First-principles data

CePt2Zn3 (P6/mmm) by DFT-LDA -> density of states within about 0.2 eV of the Fermi level 1.515 states/eV per atom, spin polarisation near the Fermi level 49.46 %, largest spin moment on one atom 0.429 μB
Mg₃LiCu₂ (P4/mmm, No. 123) by WC -> density of states within about 0.2 eV of the Fermi level 0.346 states/eV per atom
LuFeSi (P4/nmm, No. 129) by WC -> density of states within about 0.2 eV of the Fermi level 0.774 states/eV per atom
TiAl3-type VPt₃, biaxially strained by +0.75% in the (100) plane by GGA-PBEsol -> density of states within about 0.2 eV of the Fermi level 0.929 states/eV per atom, mean Fermi velocity 3.121 10⁵ m/s, spin polarisation near the Fermi level 27.56 %, largest spin moment on one atom 0.546 μB, energy relative to the unstrained cell 1.512 meV/atom, mean in-plane stress, positive in tension 2.490 GPa [experimental value: unstrained VPt3 (phase not stated): ordered moment = 1 μB (for V, 1.7 K, atomically ordered)]
CuO (C2/m, No. 12) by OFR2 -> density of states within about 0.2 eV of the Fermi level 0.506 states/eV per atom, mean Fermi velocity 2.549 10⁵ m/s
CoNiW₂P₄ (P3̄m1, No. 164), applied [0001]–[11̄00] shear of +3% by r²SCAN -> density of states within about 0.2 eV of the Fermi level 0.309 states/eV per atom, energy relative to the unstrained cell 6.095 meV/atom, shear stress 4.955 GPa
TaNi₆Cd (P4/mmm, No. 123), biaxially strained by -1% in the (001) plane by HSE -> density of states within about 0.2 eV of the Fermi level 0.307 states/eV per atom
WNi₇ (I4/mmm, No. 139) by v2-sregTM -> density of states within about 0.2 eV of the Fermi level 1.024 states/eV per atom
TiTa₄Mn₅ (P4/mmm, No. 123) by GGA-PBEsol -> density of states within about 0.2 eV of the Fermi level 0.609 states/eV per atom, shear modulus (Hill average) 106.0 GPa, Young's modulus (Hill average) 277.7 GPa, elastic constant C11 464.9 GPa, elastic constant C12 133.9 GPa, elastic constant C13 133.7 GPa
CrB-type WB, -1.6% uniaxial strain parallel to [010] by HISS+SOC -> density of states within about 0.2 eV of the Fermi level 0.301 states/eV per atom, mean Fermi velocity 7.926 10⁵ m/s, energy relative to the unstrained cell 3.609 meV/atom, uniaxial stress, positive in tension -7.700 GPa
Zr₅Al₂C₃ (R3̄m, No. 166) by GGA-PBEsol (remark: doubtful) -> density of states within about 0.2 eV of the Fermi level 0.292 states/eV per atom
fluorite-type PbO₂ by GW (G0W0@PBEsol) -> density of states within about 0.2 eV of the Fermi level 0.295 states/eV per atom, mean Fermi velocity 2.170 10⁵ m/s
Sr2Cu2Al (R-3m), +2.4% biaxial strain in the (0001) plane by optB88-vdW -> density of states within about 0.2 eV of the Fermi level 0.678 states/eV per atom
RhCu₇ (P6̄m2, No. 187), at 10 GPa by SCAN -> density of states within about 0.2 eV of the Fermi level 0.365 states/eV per atom
ordered IrNiGe₁.₅Si₀.₅ (Pm, No. 6) by WC -> density of states within about 0.2 eV of the Fermi level 0.263 states/eV per atom
In₂CuSn (Fm3̄m, No. 225), at 4 GPa by r²SCAN -> density of states within about 0.2 eV of the Fermi level 0.502 states/eV per atom
AuRh₇ (Fm3̄m, No. 225), +2.4% uniaxial strain parallel to [110] by OFR2 -> density of states within about 0.2 eV of the Fermi level 1.692 states/eV per atom
Sn₂HgBi₂ (I4/mmm, No. 139) by OFR2 -> density of states within about 0.2 eV of the Fermi level 0.340 states/eV per atom
NiSi₂P₃ (Imm2, No. 44), -3% uniaxial strain parallel to [001] by GGA-PBEsol -> density of states within about 0.2 eV of the Fermi level 0.265 states/eV per atom, energy relative to the unstrained cell 5.384 meV/atom, uniaxial stress, positive in tension -3.056 GPa
SmCo₃B₂ (P6/mmm, No. 191) by MVS (remark: doubtful) -> density of states within about 0.2 eV of the Fermi level 1.080 states/eV per atom, spin polarisation near the Fermi level 66.64 %, largest spin moment on one atom 5.312 μB
Zr₄Ti₂VBi (Amm2, No. 38) by r2SCAN+SOC -> density of states within about 0.2 eV of the Fermi level 1.133 states/eV per atom
Pt3Ni4 (R3) by AM05 -> density of states within about 0.2 eV of the Fermi level 1.582 states/eV per atom, spin polarisation near the Fermi level -60.37 %, largest spin moment on one atom 0.715 μB
Ni₈N (Fm3̄m, No. 225), uniaxial ε_[001] = +1.5%, ε⊥ = 0 by LAK -> density of states within about 0.2 eV of the Fermi level 0.987 states/eV per atom, spin polarisation near the Fermi level -74.61 %, largest spin moment on one atom 0.855 μB
ZrNbGe₂ (P6̄m2, No. 187), at 5 GPa by HSE -> density of states within about 0.2 eV of the Fermi level 0.391 states/eV per atom, mean Fermi velocity 6.775 10⁵ m/s
Sb₃Se₄ (R3̄m, No. 166) by r2SCAN+D4 -> density of states within about 0.2 eV of the Fermi level 0.406 states/eV per atom
Sc3CoGa3Ge2 (P-62m), -0.75% uniaxial strain along [1-100] by r2SCAN+rVV10 -> density of states within about 0.2 eV of the Fermi level 0.276 states/eV per atom, energy relative to the unstrained cell 0.487 meV/atom, uniaxial stress, positive in tension -1.290 GPa
PtW2Te3Se3 (R3) by LAK -> density of states within about 0.2 eV of the Fermi level 0.632 states/eV per atom
Mn₃Ga (P6₃/mmc, No. 194), at 4 GPa by rSCAN (remark: not the ground state) -> density of states within about 0.2 eV of the Fermi level 0.864 states/eV per atom, spin polarisation near the Fermi level -12.70 %, largest spin moment on one atom 1.936 μB [experimental value: Mn3Ga (D0_22, I4/mmm) at ambient pressure: ordered moment = 3.29 μB (for Mn, 2b site, total magnitude, tilted 21 deg from c-axis, neutron diffraction)]
MnCo₅Sb (P4/mmm, No. 123) by r²SCAN (remark: doubtful: it relaxed to a cell whose proportions differ from the given one's by over 8%) -> density of states within about 0.2 eV of the Fermi level 0.734 states/eV per atom, spin polarisation near the Fermi level -48.14 %, largest spin moment on one atom 3.463 μB, orbital moment of the most magnetic element 0.012 μB
FeB (Cmcm, No. 63), uniaxial ε_[010] = +1.5%, ε⊥ = 0 by DFT-LDA -> density of states within about 0.2 eV of the Fermi level 0.862 states/eV per atom, mean Fermi velocity 2.371 10⁵ m/s, spin polarisation near the Fermi level -54.90 %, largest spin moment on one atom 1.150 μB, magnetocrystalline anisotropy (positive for an easy axis) 0.029 meV/atom, magnetocrystalline anisotropy per volume (positive for an easy axis) 0.581 MJ/m³ [experimental value: unstrained FeB (Pnma): ordered moment = 1.1 μB (for Fe, 4 K, magnetisation), magnetic anisotropy constant = 0.4 MJ/m³ (an effective constant for the orthorhombic crystal, at room temperature)]
rock salt CrC, biaxially strained by -3% in the (001) plane by DFT-LDA -> density of states within about 0.2 eV of the Fermi level 0.974 states/eV per atom, mean Fermi velocity 3.311 10⁵ m/s, largest spin moment on one atom 0.001 μB
Ba₂MgAgAl₄ (C2/m, No. 12), uniaxial ε_[010] = +1.6%, ε⊥ = 0 by r²SCAN -> density of states within about 0.2 eV of the Fermi level 0.600 states/eV per atom, energy relative to the unstrained cell 2.063 meV/atom, uniaxial stress, positive in tension 1.337 GPa